Simulation summary

compound, space group, case, theory, remark, result, experiment
AgInSe2, #166, +0.75% biaxial strain in the (11-20) plane, MACE-MPA-0 (machine-learned potential), -, energy relative to the unstrained structure 0.704 meV/atom; mean biaxial stress (tension positive) 0.645 GPa, -
Ag5Mg, #155, -, LDA, -, heat of formation -0.12 eV/atom, -
CsRbLiInH6, #156, "+1.6% biaxial strain in the (0001) plane, other dimensions held", r2SCAN, -, avg. NN distance r_NN 2.211 angstrom; shortest Li–neighbor distance in the first coordination shell 2.055 angstrom; longest center-to-vertex distance in the Li coordination polyhedron 2.058 angstrom, -
Ba2CdTeO6, #225, -, HSE06, -, calculated E_g (direct) 2.927 eV, "Ba2CdTeO6 (I4/m): band gap 3.3 eV (powder, diffuse reflectance)"
SrGdAu2Ga2, #164, -, MACE-MPA-0 (machine-learned potential), -, cell volume per atom 23.8 Å3/atom, -
Ag3AuC4N4S4, Pm, -, HSE06, -, calculated E_g 2.89 eV, -
BeAlGaTe3Se, #1, -, HSE06, -, calculated E_g 1.76 eV, -
AgTaSe3, Cmcm, -, r2SCAN, -, electronic density of states near the Fermi level (within about 0.2 eV) 0.040 states/eV per atom, -
MgAg2SiSe4, #121, -1.5% uniaxial strain along [001], r2SCAN, -, cell volume per atom 25.1 Å3/atom, -
MgGe2I6, C2/m, -, r2SCAN+rVV10, -, calculated E_g 2.50 eV, -
Sn2HfGeN4, Cm, -, r2SCAN, -, a-axis lattice constant 9.431 angstrom; lattice constant b 5.850 angstrom; unit-cell edge length c 5.280 angstrom; ρ_calc 7.348 g cm⁻³; avg. NN distance r_NN 1.977 angstrom; conventional unit cell angle β 122.3 deg, -
Ba2Zn3, #71, -, MACE-MPA-0 (machine-learned potential), -, VRH shear modulus G 8.85 GPa; isotropic Young's modulus in the Voigt–Reuss–Hill (VRH) scheme 23.66 GPa; VRH Poisson's ratio 0.336; longitudinal wave velocity of the polycrystalline aggregate 2.649 km/s; transverse wave speed c_T in a polycrystalline solid 1.315 km/s; Debye temperature from elastic constants 140.6 K, -
TiSnPtSe6, #8, -, rVV10, -, bulk modulus B 39 GPa, -
PtCu2, #225, -, r2SCAN+SOC, -, electronic density of states near the Fermi level (within about 0.2 eV) 0.366 states/eV per atom, -
MnAl5, #38, -, PBEsol, -, cell volume per atom 14.1 Å3/atom, -
Ga2Al3N3As2, #44, -, LDA, doubtful: it includes the strain energy of another functional's geometry, heat of formation -0.62 eV/atom, -
RuGe2, #12, at 20 GPa, r2SCAN, -, cell volume per atom 14.1 Å3/atom, -
β-Ta2N, -, -, rMS-RPBEl, -, electronic density of states near the Fermi level (within about 0.2 eV) 0.325 states/eV per atom, -
Mg6AuAg, #139, -, HSE06, -, calculated E_g 0.00 eV, -
Ti4MoWAl6, C2/m, -, r2SCAN, -, average distance d_avg from Mo to the 12 nearest atoms 2.794 angstrom; average distance d_avg from W to the 12 nearest atoms 2.794 angstrom, -
beta-HgS, F-43m, -, r2SCAN, -, cell volume per atom 26.0 Å3/atom, volume 25.05 Å³/atom (diffraction)
Ba2LuZrO6, #12, -, r2SCAN, -, calculated E_g 0.00 eV, -
Ni5CuAl4, #123, -, PET-OMat-S (machine-learned potential), -, VRH shear modulus G 56.50 GPa; isotropic Young's modulus in the Voigt–Reuss–Hill (VRH) scheme 151.7 GPa; elastic modulus C11 180.6 GPa; elastic modulus C12 151.0 GPa; elastic modulus C13 148.3 GPa; elastic modulus C33 190.9 GPa, -
Sr3BAsO3, #194, -, PBEsol, -, bulk modulus B 59 GPa, -
HfZr2Ag, #65, -, mBEEF, -, electronic density of states near the Fermi level (within about 0.4 eV) 0.803 states/eV per atom, -
K2CdBrCl3, #8, -, HSE06, -, heat of formation -1.68 eV/atom, -
TaNbC2, P-6m2, -, HISS, -, electronic density of states near the Fermi level (within about 0.2 eV) 0.352 states/eV per atom; average Fermi velocity 7.369 10⁵ m/s, -
La2ZnTiO6, #148, -, r2SCAN+D3(BJ)-ATM, -, heat of formation -3.30 eV/atom, -
AgCuGa2, #25, -, HSE06, -, electronic density of states near the Fermi level (within about 0.2 eV) 0.212 states/eV per atom; average Fermi velocity 9.979 10⁵ m/s, -
MgZr3N, #221, -, WC, -, calculated E_g 0.00 eV, -
Mg2CoAl3, #194, -, PBEsol, -, elastic modulus C33 184.3 GPa; elastic modulus C44 57.70 GPa; VRH Poisson's ratio 0.253; longitudinal wave velocity of the polycrystalline aggregate 6.981 km/s; transverse wave speed c_T in a polycrystalline solid 4.017 km/s; Debye temperature from elastic constants 527.4 K, -
half-Heusler TiIrAs, #216, -, PBEsol on HSE06 bands+SOC, -, "isotropically averaged hole mobility (T = 300 K) 161.2 cm²/Vs; μ_h (strain-plane average, 300 K) 161.2 cm²/Vs; μ_h,⊥ (⊥ to strained plane, T = 300 K) 161.2 cm²/Vs", -